We ran DFT-r2SCAN on trigonal BaSn2 (P-3m1, No. 164) and found that its atomic volume is 36.0 A^3/atom. When BaSn2 (P-3m1) is measured, the volume is 34.65 Å³/atom (293 K, diffraction).

We ran DFT-r2SCAN on Ti5Fe3C (P4/mmm) and found that its shear modulus μ is 91 GPa and its elastic modulus (E) is 222 GPa.

When BaCu3O4 (P4/mmm) is calculated with r2SCAN+U (remark: the magnetic order is undecided), the net magnetization is 0.00 μB per atom.

When trigonal CaMgMnN2 (P-3m1, No. 164) is calculated with DFT-r2SCAN, the shear modulus μ is 77 GPa and the elastic modulus (E) is 187 GPa.

When orthorhombic La2SnSb (Cmcm, No. 63) is calculated with r2SCAN+rVV10, the formation energy is -1.22 eV/atom.

We ran DFT-r2SCAN on orthorhombic Sc4Si3 (Pmc21, No. 26) and found that its ρ_calc is 3.28 g/cm3, its energy relative to competing phases is 34 meV atom⁻¹, its cohesive energy of the solid is 5.10 eV/atom and its total DOS at the Fermi energy is 0.75 per eV per atom.

When a (11-20)-oriented surface of rhombohedral neodymium orthoferrite (R-3c, No. 167) is calculated with r2SCAN+U, the surface energy σ is 1.24 J/m².

We ran DFT-r2SCAN on 2H-barium manganite (P63/mmc, No. 194) and found that its shear modulus μ is 29 GPa and its elastic modulus (E) is 78 GPa.